DFT results

At the PBE+U level, BaMnO6SnSr (P3m1) shows a V/N of 15.3 Å^3/atom.
According to SevenNet-0 (machine-learned potential), O8OsSb2Ta (I-4) has a V/N of 13.2 Å^3/atom.
According to PBEsol, CsFe2SiAs (I4mm) (spins alternating (001) planes) has a V/N of 20.9 Å^3/atom.
According to PBE, Cl6CsRbSn (F-43m) has a V/N of 32.9 Å^3/atom.
According to PBE, AlInSb2 (R3m) (-3% uniaxial deformation along [0001]) has a V/N of 32.7 Å^3/atom.
According to CHGNet 0.3.0 (machine-learned potential), OSZr (F-43m) has a V/N of 16.1 Å^3/atom. Experiment gives OSZr (P213) a volume of 15.40 Å³/atom (diffraction).
At the PBE level, Cr11MnAsP6 (Pm) shows a V/N of 12.1 Å^3/atom.
According to PET-OMAD-S (machine-learned potential), TaNbP2 (P-6m2) has a V/N of 15.7 Å^3/atom.
At the PET-MAD-S 1.6 (machine-learned potential) level, GePt2Si (Pmc21) (-1.6% uniaxial deformation along [100]) shows a V/N of 15.7 Å^3/atom.
According to PET-OMat-S (machine-learned potential), GeRu4Si3 (R3) has a V/N of 13.6 Å^3/atom.
At the PBEsol level, TaNbAsP (Imm2) (+1.6% uniaxial strain along [010]) shows a V/N of 16.4 Å^3/atom.
At the PET-OMat-S (machine-learned potential) level, Ru4Rh (I4/mmm) shows a V/N of 13.9 Å^3/atom.
At the r2SCAN level, cubic GeSe shows a V/N of 22.0 Å^3/atom. As measured, GeSe (Pnma) has a volume of 22.57 Å³/atom (diffraction).
At the PET-OMat-S (machine-learned potential) level, AsCd2F (R-3m) (at 10 gigapascals) shows a V/N of 16.4 Å^3/atom.
According to LDA, F2Ge (P212121) ((100)-plane biaxial strain: -4.5%) has a V/N of 14.2 Å^3/atom. In experiments on unstrained F2Ge (P212121), the volume is 16.73 Å³/atom (diffraction).
According to PBE, hessite (Ag2Te) ((001)-plane biaxial strain: +3%) has a V/N of 24.1 Å^3/atom. Experiment gives unstrained Ag2Te (P21/c) a volume of 22.58 Å³/atom (295 K, diffraction).
At the PBEsol level, Cu3S3Sc (R-3) shows a V/N of 15.7 Å^3/atom.
At the PBEsol level, AlNi2SbTi2 (R3m) ((0001)-plane biaxial strain: -0.8%) shows a V/N of 15.8 Å^3/atom.
At the PET-MAD-S 1.6+D3(BJ) (machine-learned potential) level, As3Ga6PSb2 (Pmm2) shows a V/N of 23.9 Å^3/atom.
According to PBE, RbOH (P21/m) has a V/N of 18.4 Å^3/atom.
According to PBEsol, Si4C (Cm) (remark: doubtful: it relaxed to a cell whose proportions differ from the given one's by over 8%) has a V/N of 15.7 Å^3/atom.
At the PET-OMAD-S (machine-learned potential) level, AsBaCd2P (P4mm) shows a V/N of 29.0 Å^3/atom.
At the rSCAN level, SiSn2 (P3m1) shows a V/N of 29.7 Å^3/atom.
According to LAK, CNNbTi (P4/mmm) has a V/N of 10.8 Å^3/atom.
According to r2SCAN, BiCuTe2 (R-3m) has a V/N of 26.9 Å^3/atom.
At the MACE-MPA-0 (machine-learned potential) level, Pb2ZrSnO6 (P4/mmm) (at 15 GPa) shows a V/N of 13.3 Å^3/atom.
According to PBE, CCaNa4S (P-6m2) has a V/N of 22.4 Å^3/atom.
At the r2SCAN level, CGeSiSn (P3m1) ((0001)-plane biaxial strain: +1.6%) shows a V/N of 19.0 Å^3/atom.
According to PBEsol, Al4Ga4N7P (Cm) has a V/N of 11.9 Å^3/atom.
According to PBE+D3(BJ), Cl2I2NaSb (P3m1) (at 3 gigapascals) has a V/N of 26.8 Å^3/atom.
According to PBE+D3(BJ), MoSSe (P63mc) has a V/N of 18.4 Å^3/atom.
At the rev-vdW-DF2 level, P-Cu2S4W ((001)-plane biaxial strain: +3%) shows a V/N of 22.7 Å^3/atom.